Simulation summary

When Ba2O6TiZr (space group Fm-3m) ((110)-plane biaxial strain: +1.6%, cell clamped out of plane) is calculated with GGA-PBEsol (remark: without LO-TO splitting), the highest zone-center phonon frequency is 742 cm-1.

We ran PBEsol+U on EuMn2Sb2 (space group P3m1) (at 6 GPa) and found that its largest spin moment on one atom is 6.722 μB.

We ran PBE+D3(BJ) on MoSeTe (space group R3m) and found that its volume is 22 Å³/atom.

We ran GGA-PBEsol on AsIn8P7 (space group Fmm2) and found that its computed smallest direct gap is 0.439 eV.

We ran EAM (force field) on Mo6AgPt (space group Pm-3) and found that its lowest optical phonon at the zone centre (negative if imaginary) is 100.1 cm⁻¹.

We ran r²SCAN on Sm-type elemental lithium and found that its computed band gap is 0.0 eV. Experimentally, it has a band gap of 0 eV (a metal, no gap).

We ran GGA-PBEsol on MgO2Zn (space group Pmc21) (uniaxially strained by +3% along [100]) and found that its static dielectric constant is 8.

We ran GGA-PBE on metallic silver (Ag) (12 GPa) and found that its density of states within about 0.2 eV of the Fermi level is 0.257 states/eV per atom and its mean Fermi velocity is 14.40 10⁵ m/s.

We ran GGA-PBEsol on orthorhombic perovskite scandium orthoaluminate (biaxially strained by -0.75% in the (010) plane) and found that its energy relative to the unstrained cell is 1.517 meV/atom and its mean in-plane stress, positive in tension is -3.229 GPa.

We ran GGA-PBEsol on MgO (space group Fm-3m) and found that its shear modulus (Hill average) is 127.6 GPa, its Young's modulus (Hill average) is 302.8 GPa, its elastic constant C11 is 300.1 GPa, its elastic constant C12 is 91.66 GPa and its elastic constant C44 is 146.0 GPa. Measurements on it find a shear modulus of 130 GPa (rock salt, 293 K), a Young's modulus of 300 GPa (298 K), a C11 of 297.1 GPa (rock salt, single crystal, 293 K), a C12 of 95.4 GPa (rocksalt, single crystal, Brillouin scattering) and a C44 of 156.2 GPa (single crystal, ultrasonic).

When F6NaTlZn2 (space group Pmm2) (2.5 GPa) is calculated with WC, the volume is 13 Å³/atom.

We ran LAK on Hf4CN2 (space group I-4m2) and found that its density of states within about 0.2 eV of the Fermi level is 0.512 states/eV per atom.

We ran PET-MAD-S 1.6 (machine-learned potential) on Al2C3Zr5 (space group R-3m) (biaxially strained by -1.6% in the (11-20) plane) and found that its energy relative to the unstrained cell is 7.489 meV/atom and its mean in-plane stress, positive in tension is -4.473 GPa.

We ran PET-OMat-S (machine-learned potential) on TiIrO3 (space group R3c) (remark: without LO-TO splitting) and found that its highest zone-center phonon frequency is 536 cm-1.

We ran HSE06@PBE on diindium trisulfide (In2S3) (space group R-3m) (uniaxially strained by -1% along [1-100]) and found that its computed smallest direct gap is 1.691 eV. Experiment gives unstrained In2S3 (β, I41/amd) a smallest direct gap of 2.03 eV (300 K, optical).

We ran optB86b-vdW on BST 50/50 (BaSrTi2O6) (space group Cm) ([100], [010] shear strain component = +4.5%) and found that its computed band gap is 1.9 eV. In experiments on Ba0.5Sr0.5TiO3 (alloy, Pm-3m), the optical gap is 3.96 eV (film).

We ran RPBE on As2NiS6 (space group P-31m) and found that its volume is 19 Å³/atom.

We ran PBE+D3(BJ) on MoReS3Se (space group P3m1) (biaxially strained by +3% in the (0001) plane) and found that its strain normal to the (0001) plane is -2.386 %.

When CdS2 (space group Pa-3) (constrained to the ZnS2 lattice) is calculated with GGA-PBEsol, the computed smallest direct gap is 0.900 eV.

When In2PAs (space group P3m1) is calculated with GFN1-xTB (tight binding), the volume is 27 Å³/atom.

When In3GaSe4 (space group P3m1) (+1% uniaxial strain along [0001], other dimensions held) is calculated with PBE0@PBE, the computed band gap is 1.7 eV.

When a free-standing 2D crystal of AsSbSe3 is calculated with SevenNet-l3i5 (machine-learned potential), the formation energy is -0.2 eV/atom.

We ran PBE+D3(BJ) on K2O3PbSn (space group C2) (remark: doubtful: it includes the strain energy of another functional's geometry) and found that its formation energy is -1.4 eV/atom.

When Al2AsInSb2 (space group P3m1) is calculated with optB88-vdW, the computed band gap is 0.0 eV.